PbNbCSn (P3m1) was studied in PET-OMat-S (machine-learned potential), where its C44 equals 25.28 GPa, its Poisson's ratio (Voigt–Reuss–Hill average) equals 0.305, its longitudinal acoustic velocity (polycrystalline average) equals 3.375 km s⁻¹, its S-wave velocity of the polycrystalline material equals 1.788 km s⁻¹ and its Debye temperature (elastic) equals 213.2 K.

Within DFT (LDA), Ag₂CuBi (P3m1) (2.5 GPa) is found to have a calculated bandgap of 0.0 eV.

Within HSE06@PBE, AuGaF₄ (Cmmm) is found to have a calculated bandgap of 1.4 eV.

Within MACE-MPA-0 (machine-learned potential), β-LiAl (ε_biax = +1% in the (111) plane) is found to have a strain energy per atom of 1.285 meV atom⁻¹ and a mean in-plane stress σ_∥ (positive = tensile) of 1.266 GPa.

Ga₄NAs₂Sb (Pmm2) was studied in PET-OMAD-S (machine-learned potential), where its modulus of rigidity (Hill average) equals 35.09 GPa, its E_Hill equals 91.15 GPa, its Poisson's ratio (Voigt–Reuss–Hill average) equals 0.299, its Vickers hardness (empirical model) equals 5.299 GPa, its longitudinal acoustic velocity (polycrystalline average) equals 4.630 km s⁻¹ and its S-wave velocity of the polycrystalline material equals 2.480 km s⁻¹.

AgSn (P6₃/mmc) was studied in DFT-r2SCAN, where its density ρ equals 8.124 g/cm³, its mean nearest-neighbour distance equals 2.836 angstrom, its length of lattice vector a equals 4.383 angstrom and its mean bond length between the Ag site and its 8 nearest neighbours equals 2.862 angstrom.

TaNbN2 (C2) was studied in DFT-r2SCAN, where its calculated bandgap equals 0.6 eV.

smithsonite (ZnCO₃) (R-3c) (ε_biax = +1% in the (0001) plane) was studied in HSE06@PBE, where its calculated direct gap E_g,dir equals 6.807 eV.

Within DFT-PBEsol, TiMoSi₂ (Pmn2₁) is found to have a length of lattice vector a of 3.937 angstrom, a cell length b of 6.001 angstrom, a unit cell dimension c of 4.825 angstrom, a density ρ of 5.827 g/cm³, a mean nearest-neighbour distance of 2.503 angstrom and a shortest Ti–neighbor distance in the first coordination shell of 2.536 angstrom.

Cd₂Mg₆S₅Se₃ (P3m1) was studied in DFT-PBEsol, where its average electron effective mass equals 0.21 m_0.

Within DFT (LDA), cubic SrTiO₃ (uniaxial [001] strain of -1%) is found to have a V/N of 11 Å3/atom. Experimentally, unstrained SrTiO3 (Pm-3m) has a volume of 11.85 Å³/atom (diffraction).

Ge₂Si (C2/m) (ε_biax = +0.5% in the (010) plane) was studied in DFT-PBEsol, where its distance from silicon to the furthest atom in its first coordination sphere equals 2.421 angstrom and its out-of-plane strain normal to (010) equals -0.237 %.

HfZr₂TiO₈ (Cmm2) was studied in PET-MAD-S 1.6+D3(BJ) (machine-learned potential), where its V/N equals 12 Å3/atom.

Within PET-OMAD-S (machine-learned potential), InGaAlP₃ (P3m1) is found to have an enthalpy of formation of -0.4 eV atom⁻¹.

PtPdNi₂Ge₄ (Pm) (under +1.5% shear between [100] and [010]) was studied in DFT (LDA), where its mean nearest-neighbour distance equals 2.366 angstrom, its shortest Ge–neighbor distance in the first coordination shell equals 2.305 angstrom and its distance from germanium to the furthest atom in its first coordination sphere equals 2.788 angstrom.

Sr₂HfTiO₆ (I4/m) was studied in DFT-PBE, where its enthalpy of formation equals -3.3 eV atom⁻¹.